Computed values

Calculations on Cl3InSn [R3c] with r2SCAN+rVV10 yield a volumetric mass density of 3.82 g/cm^3 and an energy of cohesion of 3.12 eV per atom.
With r²SCAN, we obtain for BaPbLaF7 [Cm] a V/N of 16.3 Å^3/atom.
Calculations on AuKTe [Pmma] with HSE06 yield a computed lowest direct bandgap of 1.25 eV.
Calculations on 1T-TaTe2 [P-3m1] with r2SCAN+rVV10 yield a magnetic moment of 0.00 μB per atom.
Calculations on LaP3O9 [C2/c] with HSE06 yield a computed E_g of 7.64 eV.
Calculations on FeOCl-type titanium nitride iodide with HSE06+D3 yield a magnetic moment of 0.00 μB per atom.
With a constant relaxation time in r2SCAN with spin-orbit coupling, we obtain for lithium hexachloroniobate [R-3] (temperature: 600, doping: 21) a CRTA Seebeck coefficient α at an n-type doping level of 10²¹ cm⁻³ and 600 K of -174 μV K⁻¹ and a Seebeck coefficient at 600 K and a hole concentration of 10²¹ cm⁻³ in the constant relaxation time approximation of 220 μV K⁻¹.
In the lab, CaSO4 (Cmcm) shows a refractive index of 1.57 (anhydrous) and a size of the birefringence of 0.044 (anhydrite, at 589 nm). Calculations on anhydrite (CaSO4) [Cmcm] with r2SCAN, of the electrons alone, at long wavelengths yield a refractive index of 1.609 and a birefringence Δn of 0.057.
Calculations on H6K2Sn [Fm-3m] with r2SCAN+rVV10 yield a magnetic moment of 0.00 μB per atom.
Calculations on rocksalt yttrium monoselenide with linear response in PBEsol yield an electron-phonon coupling constant of 0.75.
Calculations on InLi2MnO4 [P4/mmm] with r²SCAN yield a volumetric mass density of 5.40 g/cm^3, an E_compound − E_competing phases of 106 meV/atom, an energy of cohesion of 4.49 eV per atom and a N(E_F) of 0.07 per eV per atom.
Measurements on HgIn2Se4 (I-4) find a band gap of 1.58 eV (experimental column of Table 2). Calculations on mercury indium selenide [I-4] with HSE06+D3 yield a computed E_g of 1.47 eV.
Calculations on CIn2O5 [P1] with HSE06 yield a V/N of 12.7 Å^3/atom.
Calculations on F5K3Pd [Pnma] with r2SCAN+rVV10 yield a volumetric mass density of 3.31 g/cm^3, an E_compound − E_competing phases of 14 meV/atom and an energy of cohesion of 3.81 eV per atom.
Calculations on CdI2-type germanium diiodide [P-3m1] with r2SCAN+rVV10 yield an average electron effective mass of 0.34 mₑ.
Calculations on Cd2K3Sb3Zn [P-62m] with r2SCAN+rVV10 yield a magnetic moment of 0.00 μB per atom.